{"compound": "corundum-type Mg4Ta2O9", "system": "-1.5% biaxial strain in the (0001) plane", "experiment": "unstrained Mg4Ta2O9 (P-3c1): a = 5.163, c = 14.035 Å (single crystal, single-crystal X-ray diffraction)", "method": "HSE06", "a [Å]": 5.076, "unit cell dimension c [Å]": 14.16, "crystal density [g/cc]": 6.341, "mean NN distance [Å]": 1.950, "shortest Ta nearest-neighbour distance [Å]": 1.892, "first-shell Ta bond distance (max.) [Å]": 2.106}
{"compound": "ZrPd8 intermetallic", "space_group": "#139", "method": "vdW-DF3-opt2", "mean density of states in a window of roughly ±0.2 eV centred on EF [states/eV per atom]": 0.954}
{"compound": "CoPt2Pd", "space_group": "P4/mmm", "method": "EAM (force field)", "bulk modulus B0 [GPa]": 252}
{"compound": "Ba3FeSn2O9 (barium iron tin oxide)", "space_group": "#164", "system": "+1.6% uniaxial strain along [11-20]", "method": "PET-OMat-S (machine-learned potential)", "average volume per atom [Å3/atom]": 14.4}
{"compound": "C14H8Se2", "space_group": "P21/c", "experiment": "volume = 12.07 Å³/atom (298 K, diffraction)", "method": "rVV10", "average volume per atom [Å3/atom]": 11.5}
{"compound": "Sr3Lu2O5Te", "space_group": "#123", "method": "TASK", "CBM effective mass [mₑ]": 0.49}
{"compound": "Rb2MgCl2Br2", "space_group": "#139", "method": "HSE06", "remark": "doubtful: it includes the strain energy of another functional's geometry", "enthalpy of formation [eV/atom]": -1.96}
{"compound": "Hf2RuPdAs2 (hafnium ruthenium palladium arsenide)", "space_group": "#122", "method": "evGW0@PBEsol", "calculated direct gap Eg,dir [eV]": 0.476}